Simulation summary

## Ge5 Si9 (space group R3m)
DFT (PBEsol) results
c$_{33}$: 178.0 GPa
c$_{44}$: 52.28 GPa
Poisson's ratio (Voigt–Reuss–Hill average): 0.221
H$_{V}$ (empirical estimate): 8.773 GPa
longitudinal wave velocity of the polycrystalline aggregate: 6.817 km/s
polycrystalline shear wave velocity: 4.080 km/s

## B1 lead monoselenide, -0.8% isotropic strain within the (110) plane
DFT (PBEsol) results
atomic volume: 28.1 Å³/atom
lab value: unstrained PbSe (Fm-3m): volume = 28.67 Å³/atom (298 K, diffraction)

## In4Al3P3As4 (space group R3m)
DFT (PBE) results
formation enthalpy: -0.37 eV atom⁻¹

## Al2PAs (space group R3m), at 6 GPa
DFT (PBEsol) results
lowest q = 0 optical phonon frequency ν$_{opt}$ (minus sign if imaginary): 72.97 cm-1

## Hf1 Si8 Ta1 Ti2 (space group Pm)
DFT (r2SCAN) results
average DOS within approximately ±0.4 eV of the Fermi level: 0.346 states/eV per atom

## Ba1 O6 Pb1 Sn2 (space group P4/mmm), ε_[110] = -1%, uniaxial
AM05 results
calculated direct band gap: 1.294 eV

## Cs2 Hg1 Se1 (space group Fm$\bar{3}$m), using the Cs$_{2}$HgTe cell parameters
DFT (PBEsol) results
G$_{VRH}$: 5.55 GPa
Young's modulus (Voigt–Reuss–Hill average): 13.65 GPa
c$_{11}$: 14.82 GPa
c$_{12}$: 5.26 GPa
c$_{44}$: 6.13 GPa

## Co3 Ge1 Ni1 Si3 (space group Pm)
DFT (PBEsol) results
formation enthalpy: -0.54 eV atom⁻¹

## LiLaW$_{2}$O$_{8}$ (lithium lanthanum double tungstate) (space group I$\bar{4}$)
DFT (PBEsol) results
formation enthalpy: -2.55 eV atom⁻¹

## rutile tin(IV) oxide (space group P4$_{2}$/mnm), +1% isotropic strain within the (001) plane
DFT (PBE) results
remark: without LO-TO splitting
highest-frequency Γ mode without LO–TO splitting: 691 cm-1
lab value: unstrained SnO2 (rutile, P42/mnm): highest zone-centre phonon = 779.5 cm⁻¹ (powder, 80 K, Raman spectroscopy)

## NaCuI2 (space group P4/mmm)
DFT (LDA) results
remark: without LO-TO splitting
highest-frequency Γ mode without LO–TO splitting: 210 cm-1

## Al2 Co1 Ni1 (space group Fm$\bar{3}$m)
optB88-vdW results
formation enthalpy: -0.62 eV atom⁻¹

## Al1 B2 P3 (space group P3m1)
DFT (PBE) results
atomic volume: 14.5 Å³/atom

## ordered MoS$_{0.5}$Se$_{1.5}$ (space group P$\bar{3}$m1), +0.8% isotropic strain within the (0001) plane
PET-OMat-S+D3(BJ) (machine-learned potential) results
atomic volume: 19.4 Å³/atom

## hexagonal tungsten monocarbide (space group P$\bar{6}$m2), +3% isotropic strain within the (0001) plane
DFT (LDA) results
calculated E$_{gap}$: 0.00 eV
lab value: unstrained WC (P-6m2): band gap = 0 eV (a metal, no gap)

## PdPtNi2 (space group P4mm), on the lattice of CoPtNi2
rSCAN results
average DOS within approximately ±0.2 eV of the Fermi level: 0.903 states/eV per atom
avg. Fermi velocity v$_{F}$: 3.666 10⁵ m/s
near-E$_{F}$ spin polarization: -56.38 %
largest local spin magnetic moment μ$_{spin}$: 0.812 Bohr magnetons

## ordered In$_{0.2}$Ga$_{0.8}$Sb (space group I$\bar{4}$)
DFT (PBE) results
remark: doubtful: it includes the strain energy of another functional's geometry
formation enthalpy: -0.15 eV atom⁻¹

## Co1 Rh1 (space group P$\bar{3}$m1)
DFT (PBE) results
atomic volume: 12.7 Å³/atom

## Ge1 Si1 Ti1 (space group C2/m), -1.2% isotropic strain within the (001) plane
DFT (PBEsol) results
longest Ti–neighbour distance in the first coordination sphere: 2.870 Å
perpendicular strain ε$_{⊥}$ along the (001) normal: 0.706 %

## S1 Se1 Zr1 (space group P3m1)
PBE+D3(BJ) results
compression modulus: 39 GPa

## C1 S1 Si1 Sn1, 2D sheet
PET-OMat-S (machine-learned potential) results
average two-dimensional elastic modulus E$_{2D}$: 67.46 N/m

## Al3 Ga3 P5 Sb1 (space group P3m1)
DFT (PBE) results
formation enthalpy: -0.40 eV atom⁻¹

## zinc-blende ZnS (space group F$\bar{4}$3m)
DFT (PBE) results
calculated E$_{gap}$: 2.21 eV
lab value: band gap = 3.6 eV (β, 0 K)

## Se1 Te1 W1, 2D sheet, uniaxial strain ε$_{yy}$ = +1%, y in-plane and ⊥ shortest lattice vector
hybrid DFT (HSE06) results
E$_{vac}$ − E$_{VBM}$: 5.15 eV

## F2 H1 In1 (space group P4/mmm)
DFT (LDA) results
atomic volume: 15.9 Å³/atom

## Li$_{2}$O (dilithium oxide) (space group Pn$\bar{3}$m)
PET-MAD-S 1.6 (machine-learned potential) results
remark: without LO-TO splitting
highest-frequency Γ mode without LO–TO splitting: 770 cm-1
lab value: Li2O (antifluorite, Fm-3m): highest zone-centre phonon = 520 cm⁻¹ (powder, Raman spectroscopy)

## B1 Pt3 (space group Pnma)
DFT (r2SCAN) results
average DOS within approximately ±0.4 eV of the Fermi level: 0.457 states/eV per atom

## Bi1 Nb1 Se4, 2D sheet
HSEsol results
work function: 5.67 eV

## Al1 Ga2 N6 Sc3 (space group P3m1), +3% biaxial (0001) strain at constant perpendicular cell length
hybrid DFT (HSE06) results
calculated E$_{gap}$: 3.26 eV

## ordered W$_{0.75}$Mo$_{0.25}$Se$_{0.75}$Te$_{1.25}$ (space group Pm), ε_[010] = +1.6%, uniaxial
PBE+D3(BJ) results
atomic volume: 23.0 Å³/atom

## I6 Li1 Sb1 Tl2 (space group Fm$\bar{3}$m)
PET-OMat-S (machine-learned potential) results
lowest q = 0 optical phonon frequency ν$_{opt}$ (minus sign if imaginary): -38.73 cm-1

## C54 titanium disilicide (space group Fddd), +0.75% isotropic strain within the (001) plane
DFT (PBE) results
longest Ti–neighbour distance in the first coordination sphere: 2.804 Å
perpendicular strain ε$_{⊥}$ along the (001) normal: -0.232 %